Simulation summary

When Sr2Cu7O9 (P2/m) is calculated with hybrid DFT (HSE06), the calculated least direct gap is 3.19 eV and the density is 5.22 g/cm³. We ran hybrid DFT (HSE06) on ordered CdTe0.25Se0.75 (Pmm2) and found that its calculated least direct gap is 1.28 eV. We ran hybrid DFT (HSE06) on Zn3BeS4 (P-43m) and found that its calculated least direct gap is 4.02 eV. When ordered Sn0.5Ge0.5Te (R3m) is calculated with hybrid DFT (HSE06), the calculated least direct gap is 0.92 eV. We ran DFT (r2SCAN) on ZnAlAsSe (R3m) and found that its calculated least direct gap is 1.99 eV. We ran hybrid DFT (HSE06) on CaI2 (P-3m1) and found that its calculated least direct gap is 5.20 eV. We ran PBE0 on GdAu3O6 (P-3) and found that its calculated least direct gap is 4.28 eV, its calculated band gap with spin-orbit coupling is 4.02 eV, its density is 10.30 g/cm³ and its energy above competing phases is -17 meV/atom. When Au2SbAsTe2 (P21/c) is calculated with hybrid DFT (HSE06), the calculated least direct gap is 0.77 eV. When OsB2 (Pnma) is calculated with hybrid DFT (HSE06), the calculated least direct gap is 0.95 eV and the density is 12.92 g/cm³. In the lab, OsB2 (orthorhombic, Pmmn) shows a density of 12.83 g/cm³ (theoretical density from lattice). When YBiO3 (R-3) is calculated with hybrid DFT (HSE06), the calculated least direct gap is 4.95 eV, the calculated band gap with spin-orbit coupling is 4.34 eV, the density is 6.07 g/cm³ and the energy above competing phases is 100 meV/atom. Experimentally, YBiO3 (defective fluorite-type cubic, Fm-3m) has a smallest direct gap of 3.6 eV (film, spectroscopic ellipsometry and optical transmission). We ran hybrid DFT (HSE06) on K2HgTe (Fm-3m) and found that its calculated least direct gap is 2.38 eV. We ran hybrid DFT (HSE06) on ZnIrSbS2 (Pca21) and found that its calculated least direct gap is 2.49 eV. We ran DFT (r2SCAN) on MgHfSb2O8 (Immm) and found that its calculated least direct gap is 2.47 eV. When Rb5ErBr8 (C2/m) is calculated with hybrid DFT (HSE06) (remark: 4f levels left out), the calculated least direct gap is 5.15 eV. We ran hybrid DFT (HSE06) on Zn2SiF6 (Pa-3) and found that its calculated least direct gap is 5.49 eV, its density is 3.37 g/cm³ and its energy above competing phases is 36 meV/atom. When AlSi4C4N (Pmc21) is calculated with hybrid DFT (HSE06), the calculated least direct gap is 3.80 eV. When Na4Al4Si19 (I-43m) is calculated with hybrid DFT (HSE06), the calculated least direct gap is 0.89 eV. We ran hybrid DFT (HSE06) on NaReN2 (P63/mmc) and found that its calculated least direct gap is 2.62 eV. When AlC2N (R3m) is calculated with hybrid DFT (HSE06), the calculated least direct gap is 4.23 eV, the density is 3.36 g/cm³ and the energy above competing phases is 837 meV/atom. We ran hybrid DFT (HSE06) on ZnGaSbTe (Pmc21) and found that its calculated least direct gap is 0.73 eV. We ran hybrid DFT (HSE06) on ZnGe8S (Imm2) and found that its calculated least direct gap is 0.82 eV. We ran hybrid DFT (HSE06) on Hg2O (P3121) and found that its calculated least direct gap is 1.44 eV. When BeB2CN4 (P-6) is calculated with hybrid DFT (HSE06), the calculated least direct gap is 3.42 eV, the density is 1.82 g/cm³ and the energy above competing phases is -15 meV/atom. When KSnSb (P63mc) is calculated with hybrid DFT (HSE06), the calculated least direct gap is 0.72 eV and the calculated band gap with spin-orbit coupling is 0.56 eV. Experiment gives it a band gap of 0.54 eV (powder, diffuse reflectance). We ran r2SCAN+U on LiSnMoF6 (P-31c) and found that its calculated least direct gap is 3.74 eV. We ran hybrid DFT (HSE06) on MgAl2As2Se (Imm2) and found that its calculated least direct gap is 2.72 eV and its calculated band gap with spin-orbit coupling is 2.53 eV. We ran hybrid DFT (HSE06) on Bi2Ge3Se6 (Cm) and found that its calculated least direct gap is 0.85 eV. When Sr3In2O6 (I4/mmm) is calculated with hybrid DFT (HSE06), the calculated least direct gap is 3.22 eV, the density is 5.66 g/cm³ and the energy above competing phases is 74 meV/atom. We ran r2SCAN+U on BaCuO2 (Cmcm) and found that its calculated least direct gap is 1.65 eV and its calculated band gap with spin-orbit coupling is 1.63 eV. When Rb4Cd7In3Sb13 (R3m) is calculated with hybrid DFT (HSE06), the calculated least direct gap is 1.15 eV. We ran hybrid DFT (HSE06) on α-LaB3O6 and found that its calculated least direct gap is 7.40 eV. We ran r2SCANh on delafossite LuAgO2 (R-3m) and found that its calculated least direct gap is 4.22 eV, its calculated band gap with spin-orbit coupling is 3.26 eV, its density is 8.38 g/cm³ and its energy above competing phases is -7 meV/atom.